Calculated properties

DFT-PBEsol gives Hg2Tl4Cl3F in C222 a mean electronic relative permittivity of 4.963 and a long-wavelength refractive index (mean over directions) of 2.228.

DFT-r2SCAN predicts that Sc2S in P-3m1, No. 164 has a lattice constant a of 3.541 Å, a lattice constant c of 5.746 Å, a density of 3.246 g/cm³, a mean distance to the nearest neighbour of 2.563 Å, a shortest distance from S to its first shell of neighbours of 2.563 Å and a longest distance from S to its first shell of neighbours of 2.563 Å.

DFT-PBEsol predicts that PdSrO3 in C2/m, No. 12 (at the lattice parameters of BaPdO3) (remark: without LO-TO splitting) has a highest zone-center phonon of 583 cm⁻¹.

TASK gives ordered Na0.5Li0.5GaSe2 in I-4, No. 82 an electron effective mass of 0.46 electron masses.

evGW0@r2SCAN predicts that PtSn2S3Se3 in P3m1, No. 156 (under 2 GPa) has a calculated band gap of 0.69 eV.

rVV10 predicts that O1-NiO2 in P-3m1 (+1.6% uniaxial strain along [1-100], other dimensions held) (remark: doubtful: it relaxed to a cell whose proportions differ from the given one's by over 8%) has a lowest optical phonon at the zone centre (negative if imaginary) of 460.4 cm⁻¹.

As measured, In0.25Ga0.75N (alloy, wurtzite, P63mc) has a band gap of 2.71 eV (film, spectroscopic ellipsometry). CAM-B3LYP predicts that luzonite-type In0.25Ga0.75N (ε_[110] = +2%, uniaxial) has a calculated band gap of 4.92 eV.

PET-MAD-S 1.6 (machine-learned potential) gives VTaCN in P-3m1, No. 164 a bulk modulus of 259 GPa.

PET-OMAD-S+D3(BJ) (machine-learned potential) predicts that silicon monotelluride in Cmc21, No. 36 (remark: doubtful: it relaxed to a cell whose proportions differ from the given one's by over 8%) has a volume of 25.2 Å³ per atom.

DFT-r2SCAN predicts that ScY2Ag in P4/mmm, No. 123 has a resistivity times mean free path, ρλ (in the basal plane) of 11.41 10⁻¹⁶ Ω m² and a resistivity times mean free path, ρλ (along c) of 19.08 10⁻¹⁶ Ω m².

DFT-HSE06 gives YZrIr2Al in I-4m2 (-1.2% uniaxial strain along [001]) (remark: without LO-TO splitting) a highest zone-center phonon of 337 cm⁻¹.

DFT-r2SCAN predicts that AlPO3Se in P1, No. 1 (remark: without LO-TO splitting) has a highest zone-center phonon of 1083 cm⁻¹.

DFT-HSE06 predicts that Au5Ni in Cmmm, No. 65 has a density of states within about 0.2 eV of the Fermi level of 0.285 states/eV per atom.

DFT-PBEsol predicts that PdNb2 in I4/mcm, No. 140 has a Drude plasma energy (mean over directions) of 3.705 eV, a Drude plasma energy (in the basal plane) of 3.561 eV, a Drude plasma energy (along c) of 3.977 eV, a resistivity times mean free path, ρλ (mean over directions) of 10.15 10⁻¹⁶ Ω m², a resistivity times mean free path, ρλ (in the basal plane) of 10.87 10⁻¹⁶ Ω m² and a resistivity times mean free path, ρλ (along c) of 8.950 10⁻¹⁶ Ω m².

r2SCAN+rVV10 gives Fe3Ru3Ti2HfGe3 in Imm2, No. 44 a volume of 13.2 Å³ per atom.

HSE03 gives Ga5N2As3 in R3m (at 3 GPa) a calculated band gap of 0.00 eV.